Calculated properties

| formula | symmetry | case | theory | remark | result | expt. |
|---|---|---|---|---|---|---|
| InGaAl2N4 | P-42m | neutral Al-on-In antisite, 32-atom cell | revPBE | - | calculated maximum gap around the Fermi energy 1.933 eV; calculated HOMO-LUMO energy gap ΔEHL 1.933 eV | - |
| Ir | - | (001) film, about 10 Å thick, with Ru for the outermost Ir | PBEsol | - | work function Φ 5.17 eV | - |
| NiCuAl2 | P4/mmm | - | r2SCAN | doubtful: it includes the strain energy of another functional's geometry | formation energy from the elements -0.47 eV per atom | - |
| TiTaC | P3m1 | (11-20) surface, 6.1 Å film | optB88-vdW | doubtful: it includes the strain energy of another functional's geometry | γ_surf 3.21 J m-2 | - |
| Al2PAs | Cm | - | PBE | - | volume per atom 22.1 Å³/atom | - |
| Pb4SnSe5 | I4/mmm | (110) surface, 12.1 Å film | PBEsol | doubtful | γ_surf 0.18 J m-2 | - |
| In2O3 | Pbcn | (100) surface, 11.9 Å film | vdW-DF-C09 | - | electron affinity (EA) 4.96 eV | In2O3 (Ia-3): electron affinity 4.45 eV |
| HfTiTa₂Si₈ | Cm, no. 8 | - | MACE-MPA-0 (machine-learned potential) | - | shear sound speed (polycrystalline) 3.784 km/s; θD from elastic constants 507.4 K | - |
| Ta2SSe3 | R3m | - | PBE+D3(BJ) | doubtful | density of states within about 0.4 eV of the Fermi energy 0.620 states/eV per atom | - |
| ScSb₃STe₅ | - | two-dimensional crystal | PBEsol | - | calculated bandgap energy 0.61 eV | - |
| InGaZnO4 | R3m | - | PBE0+D3(BJ)-ATM | - | calculated bandgap energy 3.85 eV | InGaZnO4 (R-3m): band gap 3.27 eV (powder, optical gap) |
| Li2GeTeO6 | R3 | neutral Te vacancy, 40-atom cell, from the pure elements | LDA | doubtful: it includes the strain energy of another functional's geometry | formation enthalpy 13.65 eV | - |